First-principles data

Task: estimate the r2SCAN result for RbMgSbCl6 (P312, no. 149) (at the lattice parameters of RbMgSbBr6).
Answer: lowest q = 0 optical phonon frequency ν_opt (minus sign if imaginary) 19.44 cm-1, one-third of the trace of the high-frequency dielectric tensor 2.622, static refractive index n(0) averaged over directions 1.619 and double refraction (ne − no) -0.167

Task: estimate the r²SCAN0 result for AgAlO2 (P63/mmc) (+2% biaxial strain in the (0001) plane).
Answer: theoretical band gap 3.93 eV
Experiment gives unstrained AgAlO2 (Pna21) a band gap of 2.8 eV (powder).

Task: estimate the HSE06 result for Mo3W3Pt2 (R32, no. 155) (remark: doubtful).
Answer: near-Fermi-level density of states (DOS, window half-width ≈ 0.2 eV) 0.743 states/eV per atom

Task: estimate the rVV10 result for TeP2O6F2 (P-3, no. 147) (+0.5% isotropic strain within the (0001) plane).
Answer: volume 14.6 Å³ per atom

Task: estimate the PET-OMat-S (machine-learned potential) result for Pd5Zn (Cmmm, no. 65).
Answer: bulk modulus K 153 GPa

Q: What does r2SCAN give for BaC2N2Se2 (C2/c, no. 15) (remark: doubtful)?
A: The electron band mass is 1.64 m₀.

Q: What does HISS+SOC give for In5GaAsPSb4 (Cm, no. 8) (remark: doubtful: the gap is so narrow that the bands may be inverted)?
A: The electron band mass is 0.04 m₀.

Task: estimate the r²SCAN+rVV10 result for CaInVF6 (P312, no. 149) (-1.5% axial strain in the [0001] direction).
Answer: volume 17.1 Å³ per atom